DFT results

- Rb2K2V5O12 (P-3m1): PBE+U lattice constant a 5.607 Å, lattice constant c 9.931 Å
- ZrOS (P213), +1.5% uniaxial strain along [111]: PBE lattice constant a 5.760 Å, density 4.842 g/cm³, mean distance to the nearest neighbour 2.261 Å, shortest distance from O to its first shell of neighbours 2.094 Å, longest distance from O to its first shell of neighbours 2.112 Å, mean transverse strain -0.470 % [experimental value: unstrained ZrOS (cubic, P213): density = 4.87 g/cm³; unstrained ZrOS (P213): a = 5.701 Å (single crystal, 295 K, single-crystal X-ray diffraction)]
- ordered In0.5Ga0.5AlO3 (#146): PBEsol lattice constant a 5.021 Å, lattice constant c 13.34 Å, density 5.720 g/cm³, mean distance to the nearest neighbour 1.911 Å, shortest distance from In to its first shell of neighbours 2.073 Å, longest distance from In to its first shell of neighbours 2.288 Å
- ScTaP2Cl2 (P-6m2): r2SCAN+D3(BJ) lattice constant a 3.126 Å, lattice constant c 13.65 Å, density 5.158 g/cm³, mean distance to the nearest neighbour 2.602 Å
- tetragonal palladium oxide (#131): PBEsol lattice constant a 3.033 Å, lattice constant c 5.341 Å, density 8.273 g/cm³, mean distance to the nearest neighbour 2.021 Å [experimental value: a = 3.043, c = 5.338 Å (tetragonal, cooperite (PdS) type, X-ray diffraction), density = 8.3 g/cm³ (tetragonal, 298 K)]
- SiC (R3m), at 3 GPa: PBEsol lattice constant a 2.843 Å, lattice constant c 35.31 Å, density 3.232 g/cm³, mean distance to the nearest neighbour 1.803 Å, shortest distance from C to its first shell of neighbours 1.525 Å, longest distance from C to its first shell of neighbours 1.886 Å [experimental value: SiC (phase not stated) at ambient pressure: density = 3.22 g/cm³ (true density)]
- ordered Nb0.8Ta0.2N (#187), +1% uniaxial strain along [0001]: PBEsol lattice constant a 2.927 Å, lattice constant c 14.44 Å, density 9.648 g/cm³, mean distance to the nearest neighbour 2.221 Å, shortest distance from N to its first shell of neighbours 2.219 Å, longest distance from N to its first shell of neighbours 2.229 Å
- clinopyroxene magnesium metagermanate, +2.4% uniaxial strain along [001]: PBEsol lattice constant a 9.577 Å, lattice constant b 8.871 Å, lattice constant c 5.296 Å, density 4.360 g/cm³, longest distance from Ge to its first shell of neighbours 1.828 Å, mean transverse strain -0.560 % [experimental value: MgGeO3 (C2/c): a = 9.604, b = 8.937, c = 5.16 Å (298 K, X-ray powder diffraction, on the paper's own axes); unstrained MgGeO3 (ilmenite, R-3): density = 4.97 g/cm³]
- ordered Na0.5Li0.5TaO3 (#155), +3% uniaxial strain along [1-100]: PBE lattice constant a 5.518 Å, lattice constant c 13.63 Å, density 6.870 g/cm³, mean distance to the nearest neighbour 2.032 Å, shortest distance from O to its first shell of neighbours 1.971 Å, longest distance from O to its first shell of neighbours 2.259 Å
- defect chalcopyrite CdGa2S4 (I-4): PBEsol lattice constant a 5.519 Å, lattice constant c 10.19 Å, density 4.065 g/cm³, mean distance to the nearest neighbour 2.319 Å [experimental value: a = 5.577, c = 10.08 Å (defect chalcopyrite, 298 K), density = 4.032 g/cm³ (tetragonal chalcopyrite type, calculated from lattice parameters)]
- InGaTe2 (I222), +1.6% biaxial strain in the (001) plane: PBE lattice constant a 7.122 Å, lattice constant b 8.530 Å, lattice constant c 8.377 Å, density 5.740 g/cm³, mean distance to the nearest neighbour 2.925 Å, shortest distance from Te to its first shell of neighbours 2.699 Å
- HfTi7Si8 (Cm), -1.6% uniaxial strain along [010]: r2SCAN lattice constant a 10.08 Å, lattice constant b 7.187 Å, lattice constant c 6.611 Å, density 5.121 g/cm³, mean distance to the nearest neighbour 2.472 Å, shortest distance from Si to its first shell of neighbours 2.350 Å
- TiVO4 (#119), -2% biaxial strain in the (110) plane: PBEsol lattice constant a 3.745 Å, lattice constant c 9.175 Å, density 4.204 g/cm³, mean distance to the nearest neighbour 1.904 Å, shortest distance from V to its first shell of neighbours 1.897 Å, longest distance from V to its first shell of neighbours 1.913 Å
- cobalt ferrite (#227), at 5 GPa: PBEsol lattice constant a 7.993 Å, density 6.103 g/cm³, mean distance to the nearest neighbour 1.887 Å, shortest distance from O to its first shell of neighbours 1.875 Å, longest distance from O to its first shell of neighbours 1.918 Å, change in volume -1.979 % [experimental value: CoFe2O4 (spinel, Fd-3m) at ambient pressure: a = 8.39 Å (298 K), density = 5.3 g/cm³]
- cubic SrTiO3 (Pm-3m): r2SCAN lattice constant a 3.913 Å, density 5.084 g/cm³, mean distance to the nearest neighbour 2.119 Å [experimental value: a = 3.9 Å (cubic perovskite, ceramic, 298 K, powder XRD), density = 5.122 g/cm³ (293 K)]
- HfGeSiN4 (#8), +1.2% biaxial strain in the (001) plane: PBE lattice constant a 10.13 Å, lattice constant b 6.166 Å, lattice constant c 6.201 Å, density 6.887 g/cm³, mean distance to the nearest neighbour 1.859 Å, shortest distance from Hf to its first shell of neighbours 2.037 Å